[LAK] dyscrasite (Ag₃Sb) (Pmm2): density of states N(E) averaged over approximately E_F ± 0.4 eV = 0.275 states/eV per atom
[PET-OMat-S (machine-learned potential)] ZrWC (P3m1), neutral vacant W site, 27-atom supercell, referenced to the pure elements: ΔE_f = 3.45 eV
[PBEsol] lutetium nickel borocarbide (I4/mmm), Al atom occupying a Ni lattice site, 10% Al doping: lattice parameter along the a axis = 3.430 angstrom, c = 10.66 angstrom, ⟨d⟩ from the doped site to its 4 NNs = 2.191 angstrom, per-atom volume change ΔV/V_0 = 1.708 %
[LDA] Al₃P₂As(112̄0) surface (P3m1), thickness t = 7.8 Å (remark: doubtful: it includes the strain energy of another functional's geometry): specific surface energy = 1.02 J m⁻²
[LDA] InTe (I4/mcm), (101) surface, 10.7 Å film (remark: doubtful: it includes the strain energy of another functional's geometry): specific surface energy = 0.48 J m⁻²
[PBEsol+D3(BJ)] ordered GaP₀.₄As₀.₆(100) surface (Imm2), thickness t = 5.9 Å: E_vac − E_VBM = 5.22 eV
[PBEsol] Mg₆O₄SeS (P3̄m1), P atom occupying a S lattice site, 1/4 substitution: lattice parameter along the a axis = 3.232 angstrom, c = 16.28 angstrom, ⟨d⟩ from the doped site to its 6 NNs = 2.463 angstrom, per-atom volume change ΔV/V_0 = 0.076 %
[PBEsol] magnesium oxide(001) surface, thickness t = 4.2 Å: E_vac − E_VBM = 5.32 eV [experimental value: MgO (Fm-3m): ionisation energy = 9.1 eV (UPS)]
[PBEsol] ScAlO3 (R32), neutral Sc-on-Al antisite, 40-atom cell, from the pure elements: ΔE_f = -1.24 eV
[RPBE] perovskite YTiO₃: computed electronic band gap = 0.00 eV [experimental value: band gap = 0.6 eV (single crystal, 4 K, absorption onset)]
[vdW-DF-cx] MoNi(101) surface (P4/mmm), thickness t = 8.6 Å: density of states N(E) averaged over approximately E_F ± 0.2 eV = 1.001 states/eV per atom
[MACE-MPA-0+D3(BJ) (machine-learned potential)] ordered Hf₀.₂₅Ti₀.₂₅Zr₀.₅O₂ (C222): volume = 13.8 Å³ per atom
[PBE] SrBa₂F₆ (P3̄m1): volume = 19.7 Å³ per atom
[revPBE] PtCoNi6 (P4/mmm): magnetic moment per atom = 0.80 μB/atom
[PBEsol] Ca₂Ti₂MnO₈ (C2/m), neutral vacant O site (next to 2 Ti), 26 atoms per supercell (remark: doubtful): largest atomic spin magnetic moment = 3.493 Bohr magnetons
[PBE] gallium antimonide(110) surface, thickness t = 12.8 Å: E_vac − E_VBM = 4.37 eV [experimental value: ionisation energy = 4.91 eV ((110) face)]
[LDA] ordered Sn₀.₅Ge₀.₅Te(010) surface (Cm), thickness t = 6.4 Å: E_vac − E_VBM = 4.69 eV
[PBEsol] V2SeS (Pmmn), (100) surface, 9.6 Å film: E_vac − E_F = 4.31 eV
[PBEsol] Hf5C2N3 (I4/mmm), (110) surface, 4.5 Å film: E_vac − E_F = 2.84 eV
[r²SCAN] β-ThNi₂P₂(100) surface, thickness t = 4.1 Å: nearest-neighbor distance averaged over all atoms = 2.347 angstrom, film thickness (nucleus to nucleus) = 2.667 angstrom, closest atom–atom distance = 2.216 angstrom
[PBEsol] WNbSi4 (I41/amd), (001) surface, 12.0 Å film: E_vac − E_F = 4.32 eV
[HSE06] In4Sb3As (P-43m), neutral As interstitial, 32-atom cell: net magnetic moment of the simulation cell (spin only) = 3 Bohr magnetons, largest atomic spin magnetic moment = 0.215 Bohr magnetons
[PBE] IrPdSi₂ (Pmn2₁): volume = 14.8 Å³ per atom
[PBEsol] NaSn₂ (C2/m): lattice parameter along the a axis = 13.40 angstrom, lattice constant b = 6.880 angstrom, c = 15.43 angstrom [experimental value: a = 13.392, b = 6.854, c = 15.489 Å (150 K, X-ray diffraction, on the paper's own axes)]